1T-NbTe2 (space group P-3m1) by r2SCAN+rVV10 (remark: the magnetic order is undecided) => net magnetic moment μ 0.0 μB/atom
FeSi-type OsSi by AFQMC on the volume (with the RPA's size correction) => auxiliary-field QMC bulk modulus B 228.5 GPa, V_AFQMC 13.51 Å^3/atom, AFQMC volume correction 0.4 %; vs lab value: volume 13.22 Å³/atom (diffraction)
Ag2CdSiTe4 (space group I-42m) by DFT-r2SCAN => E_f -0.2 eV/atom
PtGeS (space group Pca2_1) by DFT-HSE06 => calculated band gap E_g 1.4 eV
ZnGa2SiAs4 (space group I-42m) by DFT-r2SCAN => E_f -0.4 eV/atom
BaPd5Si2 (space group Immm), (121) slab by DFT-r2SCAN => surface energy γ 1.1 J/m²
LaB2C (space group R-3m) by DFT-r2SCAN => net magnetic moment μ 0.0 μB/atom
BaSc2O4 (space group C2/c) by DFT-r2SCAN => bulk elastic modulus 129 GPa
NaAcS2 (space group R-3m), (10-14) slab by r2SCAN+rVV10 => surface energy γ 0.5 J/m²
NiAs-type NiTe (space group P63/mmc), no spin by DFT-r2SCAN => bulk elastic modulus 106 GPa; vs lab value: NiTe (P63/mmc): bulk modulus 103 GPa
LiNbO3-type ZnSnO3 (space group R3c), (11-20) surface by DFT-r2SCAN => surface energy γ 1.6 J/m²
Ti6Ga2N (space group P4/mmm) by DFT-r2SCAN => modulus of rigidity 52 GPa, E-modulus 140 GPa
CaMnGe2O6 (space group C2/c) by r2SCAN+U => density 4.50 g/cm^3, ΔE vs. competing phases -12 meV atom⁻¹
La3Ni2B2N3 (space group I4/mmm), double counting: fixed, bands: pbesol, kelvin: 600 by PBEsol+DMFT at 600 K with a fixed double counting => magnetic-ion character at the poorer band edge in DMFT, set to 0 if gapless or if a wide band determines the gap 0.00 %
CuGePSe (space group Pca21) by DFT-r2SCAN => bulk elastic modulus 77 GPa
BaGa2GeSe6 (space group P1), gap: HSE06, wavelength: 589, thickness: 500 by an independent-particle absorption spectrum (r2SCAN, shifted to HSE06's gap) => calculated absorption onset relative to the band gap 0.09 eV, refractive index at 589 nm 2.73, birefringence at 589 nm 0.109
tetragonal Ruddlesden-Popper Sr3Hf2O7 (space group I4/mmm) by G0W0 from r2SCAN (with r2SCAN's spin-orbit coupling added) => calculated minimum direct band gap (G0W0+SOC) 6.19 eV, calculated E_g,dir − E_g (G0W0+SOC) 0.25 eV
Ti3ON3 (space group I-43m), (100) slab by DFT-r2SCAN => surface energy γ 1.1 J/m²
Sr4Ac (space group R-3m) by DFT-r2SCAN => E_f 0.0 eV/atom
Nb2B3 (space group Cmcm) by DFT-r2SCAN => net magnetic moment μ 0.0 μB/atom
Mg2Rh3Bi (space group P-3m1), (01-12) surface by DFT-r2SCAN => surface energy γ 1.2 J/m²
ScBC (space group P63/mmc) by derived from the RPA on formation and cohesion (on r2SCAN's orbitals) => gravimetric heat of formation (RPA, exothermic positive) 2.740 kJ/g
Ra2HBr2F (space group P4/nmm) by DFT-HSE06 => calculated smallest valence-to-conduction band separation at the same k-point 4.94 eV
LaZn3As3 (space group Pnma) by r2SCAN+rVV10 => modulus of rigidity 41 GPa, E-modulus 104 GPa